At the HSE06 hybrid DFT level, TaCuSe₂ (space group P6₃mc, hexagonal) shows a theoretical smallest direct gap of 1.51 eV.
According to HSE06 hybrid DFT, Ta₂Zr₆Hf₂O₂₁ (space group Ima2, orthorhombic) has a theoretical smallest direct gap of 4.34 eV.
At the HSE06+D3 level, BHSe (space group P6₃mc, hexagonal) shows a theoretical smallest direct gap of 5.11 eV, a theoretical Eg^SOC of 4.00 eV, a crystallographic density Dx of 3.65 g/cm3 and an E_hull (compound itself excluded from the hull) of -15 meV per atom.
At the HSE06 hybrid DFT level, InAsTe (space group Pnma, orthorhombic) shows a theoretical smallest direct gap of 0.72 eV.
According to HSE06 hybrid DFT, LaOSe (space group I41/acd) has a theoretical smallest direct gap of 2.28 eV.
According to r2SCANh, Sn₄GePI (space group Fdd2, orthorhombic) has a theoretical smallest direct gap of 1.10 eV, a crystallographic density Dx of 5.55 g/cm3 and an E_hull (compound itself excluded from the hull) of 104 meV per atom.
At the HSE06 hybrid DFT level, ZnGaSnAs3 (space group C2221) shows a theoretical smallest direct gap of 0.78 eV, a crystallographic density Dx of 5.38 g/cm3 and an E_hull (compound itself excluded from the hull) of 4 meV per atom.
When In0.5Al0.5P (zincblende random alloy, F-43m) is measured, the smallest direct gap is 2.6 eV (film, low-temperature optical absorption). According to HSE06 hybrid DFT, AlInP₂ (space group I-42d, tetragonal) has a theoretical smallest direct gap of 2.34 eV.